DFT results

## Sb2SeTe2 (R3m), sheet, 1 layer
rev-vdW-DF2 results
calculated minimum vertical band gap: 0.875 eV
lab value: bulk Sb2SeTe2 (alloy, R-3m): band gap 0.42 eV (98 K, FTIR)

## rutile-type OsO₂
SCAN results
density of states N(E) averaged over approximately E_F ± 0.4 eV: 0.380 states/eV per atom

## YSc₄AlN₆ (Cm)
DFT (LDA) results
remark: doubtful: it includes the strain energy of another functional's geometry
enthalpy of mixing ΔH_mix from the C2/m end members YSc₅N₆ and YAl₅N₆: 49.35 meV per atom

## HfSnO₄ (P2₁/c)
DFT-PBEsol results
volume: 12 Å³ per atom

## Na₂TaNbO₆ (R3)
MACE-MPA-0+D3(BJ) (machine-learned potential) results
modulus of rigidity (Hill average): 64.59 GPa
modulus of elasticity (Hill average): 165.4 GPa
elastic modulus C11: 232.3 GPa
elastic modulus C12: 81.93 GPa
elastic modulus C13: 76.88 GPa
elastic modulus C33: 198.9 GPa

## InGaS₂ (R3m), isolated sheet, 4L
PBE+D3(BJ) results
avg. NN distance r_NN: 2.442 Å
thickness d from the bottommost to the topmost atom: 28.61 Å
mean interlayer distance: 7.891 Å

## BAs (P6₃/mmc), isolated sheet, 3L
rev-vdW-DF2 results
avg. NN distance r_NN: 1.956 Å
mean interlayer distance: 3.697 Å

## NiPt₃Ge₂Si₂ (Pm)
PET-OMat-S (machine-learned potential) results
modulus of rigidity (Hill average): 53.68 GPa
modulus of elasticity (Hill average): 143.7 GPa
highest phonon frequency at q = 0 for the cell used in the calculation: 411.6 cm⁻¹
enthalpy of mixing ΔH_mix from the P21/m end members Ni₂GeSi and Pt₂GeSi: -6.560 meV per atom

## Y₂Sc₂InN₅ (I4mm), (110) facet, slab thickness = 4.7 Å
DFT-PBE results
ionization potential: 2.9 eV

## SnSi (Pmma), (100) facet, slab thickness 4.2 Å, H-passivated
DFT (LDA) results
ionization potential: 5.0 eV

## In₄Se₃S (Cm)
PBE+D3(BJ) results
min. optical phonon freq. at Γ (imag. as negative): 39.79 cm⁻¹

## HfZr₂N₃ (P-3m1)
PET-OMAD-S (machine-learned potential) results
remark: without LO-TO splitting
ω_max(Γ): 551 cm⁻¹

## rock-salt TiN (Fm-3m), (001) surface, 6.3 Å film
DFT-PBE results
E_surf: 1.3 J/m2

## Hf₂N₂O (C2/m)
DFT-PBEsol results
unit-cell parameter a: 13.55 Å
unit-cell edge length b: 3.240 Å
c-axis length: 8.126 Å

## CsRbFCl (P4mm), (110) facet, slab thickness = 9.5 Å
HSE03 results
calculated minimum vertical band gap: 5.606 eV

## ZrTiGe₂ (P-6m2)
DFT-PBE results
density of states N(E) averaged over approximately E_F ± 0.2 eV: 0.229 states/eV per atom
mean Fermi velocity ⟨v_F⟩: 3.736 10⁵ m/s

## CaZnBiF (P4/nmm), (100) facet, slab thickness = 4.2 Å
DFT (LDA) results
E_surf: 0.5 J/m2

## 1T-IrTe₂, isolated sheet, 1-layer
PBE+D3(BJ) results
avg. NN distance r_NN: 2.662 Å
thickness d from the bottommost to the topmost atom: 2.968 Å
unit-cell parameter a: 3.828 Å

## Cd4Zn4Se3Te5 (Pm)
DFT-r2SCAN results
average distance between Zn and its 4 nearest neighbours: 2.590 Å

## SnSi₂Ge₃ (Imm2), (010) facet, slab thickness 12.1 Å, H-passivated
DFT-PBE results
CBM depth below vacuum: 3.6 eV

## Al₃GaO₆ (Cm)
WC results
remark: doubtful: it includes the strain energy of another functional's geometry
enthalpy of mixing ΔH_mix from the C2/m end members Al₂O₃ and Ga₂O₃: -5.174 meV per atom

## Ga₃P₂As (Imm2), (010) facet, slab thickness = 17.8 Å
PET-OMat-S (machine-learned potential) results
E_surf: 0.7 J/m2

## Ta₂O₅ (Pmmn), (010) facet, slab thickness = 13.0 Å
DFT-PBE results
remark: doubtful: the cell's symmetry or starting geometry may have kept it from a lower structure
calculated minimum vertical band gap: 1.981 eV
lab value: bulk Ta2O5 (Amm2): band gap 4.0 eV (powder, diffuse reflectance)

## ZrNi₄As₂ (P4₂/mnm), (001) facet, slab thickness = 3.7 Å
DFT (LDA) results
density of states N(E) averaged over approximately E_F ± 0.2 eV: 1.021 states/eV per atom

## SnCuO₂ (P4mm), isolated sheet, 3L
PBE+D3(BJ) results
remark: doubtful
density of states N(E) averaged over approximately E_F ± 0.2 eV: 0.349 states/eV per atom

## NiH (Fm-3m), (001) surface, 7.4 Å film
DFT-PBEsol results
remark: doubtful
density of states N(E) averaged over approximately E_F ± 0.2 eV: 0.501 states/eV per atom

## Fe₃NiB₂ (Fmm2), (110) facet, slab thickness = 7.0 Å
DFT-PBE results
workfunction: 4.3 eV

## wurtzite AlN (P63mc), (11-20) surface, 6.3 Å film
DFT (LDA) results
remark: doubtful: it includes the strain energy of another functional's geometry
E_surf: 2.5 J/m2

## CdMgZn2S2Se2 (P2)
PET-OMat-S (machine-learned potential) results
volume: 24 Å³ per atom

## Co2Ge (Pnma)
DFT (LDA) results
density of states N(E) averaged over approximately E_F ± 0.4 eV: 1.029 states/eV per atom
spin polarization around the Fermi energy: -31.37 %
largest on-site spin moment: 0.715 Bohr magnetons

## alpha-quartz SiO2 (P3221), (0001) surface, 5.5 Å film
DFT-PBE results
E_surf: 2.2 J/m2
lab value: SiO2 (quartz, P3121): mean surface energy 0.78 J/m² (powder)

## CaAgAs (P63/mmc), (11-20) surface, 6.6 Å film
PBE+D3(BJ) results
remark: doubtful: it includes the strain energy of another functional's geometry
E_surf: 1.2 J/m2